| crystal | space group | method | atomic volume [A^3/atom] | expt. |
|---|---|---|---|---|
| K2CdSiO4 | Pca2_1 | DFT (r2SCAN) | 15.7 | - |
| TbScAgGa3 | P3m1 | DFT (r2SCAN) | 19.6 | - |
| BiInSe3 | R3m | r2SCAN+rVV10 | 27.2 | - |
| Sr2PtN2 | I4/mmm | r2SCAN+rVV10 | 18.8 | - |
| Hf3O | R-3c | DFT (r2SCAN) | 17.1 | - |
| Ba2CoGe2O7 | P-421m | r2SCAN+U | 16.4 | volume 16.32 Å³/atom (300 K, diffraction) |
| Ta2Cr2C3 | R-3m | DFT (r2SCAN) | 11.2 | - |
| SrAu8Bi3 | R3m | r2SCAN+rVV10 | 21.5 | - |